Simulation summary

Within r2SCAN meta-GGA, YAgTe2 [P-421m, tetragonal] is found to have a unit-cell parameter a of 7.160 angstrom, a unit cell dimension c of 4.671 angstrom, a ρ of 6.268 g/cm^3 and an average nearest-neighbor distance ⟨dNN⟩ of 2.930 angstrom. Experiment gives YAgTe2 (P-421m) a = 7.126 Å and a density of 6.45 g/cm³ (tetragonal, AgGdTe2 type, X-ray).
Within GGA-PBE, LaCo2B2 [I4/mmm, tetragonal] is found to have a unit-cell parameter a of 3.597 angstrom, a unit cell dimension c of 10.25 angstrom, a ρ of 6.970 g/cm^3 and an average nearest-neighbor distance ⟨dNN⟩ of 2.205 angstrom. Measurements on LaCo2B2 (I4/mmm) find a = 3.619 Å (298 K).
Within GGA-PBEsol, an isolated sheet of molybdenum ditelluride (MoTe2) is found to have a unit-cell parameter a of 3.490 angstrom, an average nearest-neighbor distance ⟨dNN⟩ of 2.706 angstrom and a separation of the outermost nuclei along the surface normal of 3.611 angstrom.
Within GGA-PBEsol, TaMnB4 [P63mc, hexagonal] (spins alternating (0001) planes) is found to have a unit-cell parameter a of 2.990 angstrom, a unit cell dimension c of 13.40 angstrom, a ρ of 8.931 g/cm^3 and an average nearest-neighbor distance ⟨dNN⟩ of 1.906 angstrom.
Within r2SCAN meta-GGA, Hf8C5 [R-3m, rhombohedral] (+1% biaxial strain in the (0001) plane) is found to have a unit-cell parameter a of 6.608 angstrom, a unit cell dimension c of 15.87 angstrom, a ρ of 12.35 g/cm^3, an average nearest-neighbor distance ⟨dNN⟩ of 2.276 angstrom, a minimum distance from C to its nearest neighbors of 2.267 angstrom and a longest C bond length in the first coordination shell of 2.329 angstrom.
Within GGA-PBE, SrPtZn [Ima2, orthorhombic] (-1.6% biaxial strain in the (001) plane) is found to have a unit-cell parameter a of 4.629 angstrom, a b-axis lattice constant of 7.758 angstrom, a unit cell dimension c of 7.453 angstrom, a ρ of 8.639 g/cm^3, an average nearest-neighbor distance ⟨dNN⟩ of 2.741 angstrom and a minimum distance from Zn to its nearest neighbors of 2.551 angstrom.
niobium pentoxide (Nb2O5) [Pmmn, orthorhombic] was studied in GGA-PBE, where its unit-cell parameter a equals 3.840 angstrom, its b-axis lattice constant equals 13.01 angstrom, its unit cell dimension c equals 4.010 angstrom, its ρ equals 4.408 g/cm^3, its average nearest-neighbor distance ⟨dNN⟩ equals 1.864 angstrom and its minimum distance from O to its nearest neighbors equals 1.784 angstrom. In the lab, Nb2O5 (phase not stated) shows a density of 4.7 g/cm³.
Within PBE+D3(BJ), BiNbC2 [P63mc, hexagonal] (at 1 GPa) is found to have a unit-cell parameter a of 3.446 angstrom, a unit cell dimension c of 14.00 angstrom, a ρ of 7.518 g/cm^3, an average nearest-neighbor distance ⟨dNN⟩ of 2.113 angstrom, a minimum distance from C to its nearest neighbors of 2.050 angstrom and a longest C bond length in the first coordination shell of 2.297 angstrom.